DFT results

GW (G0W0@r²SCAN) run on monoclinic ScNbO4 (C2/c, #15) finished: calculated smallest valence-to-conduction band gap at the same k-point = 5.143 eV; vs observed: ScNbO4 (monoclinic wolframite-type, P2/c): band gap 4.8 eV (powder, UV-vis diffuse reflectance)
DD-r²SCANH run on SiBr3 (R-3), on the lattice of SiI3 finished: calculated smallest valence-to-conduction band gap at the same k-point = 7.478 eV
HSE06 run on tetragonal ZnAl2O4 (P-42m, #111), cell parameters taken from CdAl2O4 finished: calculated smallest valence-to-conduction band gap at the same k-point = 4.233 eV
LDA run on rhombohedral PbIn2SnO6 (R-3, #148), at 1.5 GPa finished: calculated smallest valence-to-conduction band gap at the same k-point = 1.824 eV